Calculated properties

rutile IrO2(100) on a rhombohedral Ga2O3(10-11) substrate
functional: r2SCAN+rVV10
remark: this method failed a lab check: work of separation
work of separation per unit area: 2.46 J/m²

Im-3m W(110) on Pbam Ru5Si3(010)
functional: r2SCAN+rVV10
work of separation per unit area: 5.11 J/m²
shortest interfacial contact distance: 2.44 Å
contact potential difference Φ(W) − Φ(Ru5Si3): 0.329 eV

4H-SiC covered by Sc2Zr2O7
functional: dielectric-dependent PBE0
remark: a learned potential made the glass
computed band gap of the dielectric: 5.80 eV

Pm-3m YMg(100) on Cmc21 Y3GaO6(110)
functional: r2SCAN+rVV10
shortest interfacial contact distance: 2.03 Å
interface dipole Δ: 0.899 eV

P21/m PbTi3O7(100) on P-4m2 Ga2AsP(100) [zincblende (110)]
functional: r2SCAN+rVV10
work of separation per unit area: 1.02 J/m²
shortest interfacial contact distance: 1.84 Å
interface dipole Δ: -0.964 eV

B2 CoHf (Pm-3m)
functional: r2SCAN
average volume per atom: 15.9 Å3/atom
experimental value: volume = 15.84 Å³/atom (diffraction)

tetragonal TaO2(100)/cubic BAs(110)
functional: r2SCAN+rVV10 with HSE06 band edges
remark: this method failed a lab check: a barrier's change between two metals on one substrate
n-type Schottky barrier height: 1.11 eV
p-type Schottky barrier height: 0.649 eV

rhombohedral MoS2(0001) on a cubic GaAs(111)A substrate, coincidence cell 3
functional: r2SCAN+rVV10
work of separation per unit area: 0.369 J/m²
shortest interfacial contact distance: 3.25 Å
interface dipole Δ: 0.247 eV